Simulation summary

r2SCAN+SOC predicts that KBaBiI6 in P312 (remark: doubtful) has an electron effective mass of 1.09 m0. As measured, unstrained PtTe (R-3m) has a volume of 22.65 Å³/atom (diffraction). optB88-vdW predicts that rhombohedral PtTe in R3̄m, rhombohedral (-1.6% biaxial strain in the (0001) plane) has a volume of 24.3 A^3/atom. HSE06 hybrid DFT gives trigonal O₆PtSSr in P312, trigonal a computed Eg (direct) of 4.028 eV. r2SCAN meta-GGA predicts that tetragonal AuHfZr₂ in P4/mmm, tetragonal has a density of 10.89 g cm⁻³, an average nearest-neighbor distance ⟨dNN⟩ of 3.032 Å, a length of lattice vector a of 3.207 Å, a c of 8.274 Å and a mean bond length between the Au site and its 8 nearest neighbours of 2.992 Å. BEEF-vdW predicts that orthorhombic Au₃Cu₅ in Cmmm, orthorhombic (at 6 GPa) has a volume of 14.1 A^3/atom. DFT (PBEsol) gives orthorhombic Na₂Rb₂Se₄Ti in C222, orthorhombic a volume of 33.7 A^3/atom. When SSeZr (P-3m1) is measured, the band gap is 1.46 eV (single crystal, n-type, approximate). HSE06+D3(BJ) gives trigonal SSeZr in P3̄m1, trigonal a computed band-gap energy of 1.00 eV. vdW-DF2 gives tetragonal Mg₂SeTe in P4/mmm, tetragonal (remark: doubtful) a hole conductivity effective mass (directional harmonic mean) of 0.335 m0.